First-principles data

Task: estimate the DFT-LDA result for orthorhombic RuNiGe₂ (Pmn2₁) (remark: doubtful: it includes the strain energy of another functional's geometry).
Answer: enthalpy of formation -0.35 eV atom⁻¹

Q: What does DFT-LDA give for rhombohedral GaAlO₃ (R3c) (remark: doubtful: it includes the strain energy of another functional's geometry)?
A: The enthalpy of formation is -2.87 eV atom⁻¹.

Task: estimate the DFT-LDA result for monoclinic Pt₂Co₃Ni₃ (C2/m) (remark: doubtful: it includes the strain energy of another functional's geometry).
Answer: enthalpy of formation 0.02 eV atom⁻¹

Task: estimate the RPBE result for orthorhombic ordered In₀.₅Ga₀.₅N (Pmn2₁) (remark: doubtful: it includes the strain energy of another functional's geometry).
Answer: enthalpy of formation -0.09 eV atom⁻¹

Q: What does DFT (PBE) give for orthorhombic Pt₂CoNiCu₄Al₈ (Fmm2)?
A: The enthalpy of formation is -0.50 eV atom⁻¹.

Q: What does DFT (PBE) give for CsCl-type ZrOs?
A: The enthalpy of formation is -0.55 eV atom⁻¹.

Q: What does DFT (PBE) give for a two-dimensional crystal of ordered GeS₀.₂₅Se₀.₅Te₀.₂₅?
A: The enthalpy of formation is -0.16 eV atom⁻¹.

Q: What does PET-MAD-S 1.6+D3(BJ) (machine-learned potential) give for trigonal SnGe₂S₃Se₃ (P31m)?
A: The enthalpy of formation is -0.32 eV atom⁻¹.

Task: estimate the DFT (PBE) result for rhombohedral ordered Al₁.₅Ga₀.₅O₃ (R3) (remark: doubtful: it includes the strain energy of another functional's geometry).
Answer: enthalpy of formation -2.67 eV atom⁻¹

Task: estimate the LAK result for trigonal In₃Al₃P₃SbAs₂ (P31m) (remark: doubtful: it includes the strain energy of another functional's geometry).
Answer: enthalpy of formation -0.41 eV atom⁻¹

Q: What does rev-vdW-DF2 give for tetragonal PbGe₃Se₄ (I4/mmm)?
A: The enthalpy of formation is -0.29 eV atom⁻¹.

Q: What does DFT (PBEsol) give for orthorhombic ordered Al₀.₇₅In₀.₂₅P₀.₂₅As₀.₅Sb₀.₂₅ (Amm2)?
A: The enthalpy of formation is -0.13 eV atom⁻¹.

Task: estimate the SevenNet-l3i5 (machine-learned potential) result for YAlO3 (Imma).
Answer: enthalpy of formation -3.29 eV atom⁻¹
In experiments on YAlO3 (perovskite, Pnma), the formation enthalpy is -1813.4 kJ/mol, or -3.7589 eV/atom (298 K).

Task: estimate the r2SCAN meta-GGA result for trigonal ordered LiSe₀.₇₅S₀.₂₅ (P3m1).
Answer: enthalpy of formation -1.04 eV atom⁻¹

Task: estimate the MACE-MPA-0 (machine-learned potential) result for AlVC2 (P63mc).
Answer: enthalpy of formation 0.03 eV atom⁻¹

Q: What does PET-OMat-S (machine-learned potential) give for rhombohedral ordered In₀.₄Al₀.₆Sb (R3m)?
A: The enthalpy of formation is -0.12 eV atom⁻¹.

Task: estimate the r2SCAN meta-GGA result for orthorhombic TaNb₂CN₂ (Immm) (remark: doubtful: it includes the strain energy of another functional's geometry).
Answer: enthalpy of formation -0.99 eV atom⁻¹

Q: What does DFT (PBE) give for tetragonal CoNi₄Al₅ (P4/m)?
A: The enthalpy of formation is -0.64 eV atom⁻¹.

Task: estimate the rVV10 result for a two-dimensional crystal of hexagonal BN (P6̄m2) (1 monolayer).
Answer: enthalpy of formation -1.27 eV atom⁻¹

Task: estimate the DFT (PBE) result for orthorhombic V₃B₄ (Immm) (remark: doubtful: it includes the strain energy of another functional's geometry).
Answer: enthalpy of formation -0.82 eV atom⁻¹
As measured, V3B4 (Immm) has a formation enthalpy of -486.6 kJ/mol (298 K).

Task: estimate the r2SCAN meta-GGA result for monoclinic HfZr₄Ti₂N₇ (Cm).
Answer: enthalpy of formation -1.95 eV atom⁻¹

Q: What does DFT (PBE) give for zinc blende ZnTe?
A: The enthalpy of formation is -0.46 eV atom⁻¹.
As measured, it has a formation enthalpy of -120 kJ/mol (298 K, thermochemical tables).

Task: estimate the MACE-MPA-0 (machine-learned potential) result for trigonal ordered TiSe₀.₅STe₀.₅ (P3m1) (remark: doubtful: it includes the strain energy of another functional's geometry).
Answer: enthalpy of formation -0.99 eV atom⁻¹

Task: estimate the r2SCAN meta-GGA result for orthorhombic InAlGaAs₃ (C222₁).
Answer: enthalpy of formation -0.48 eV atom⁻¹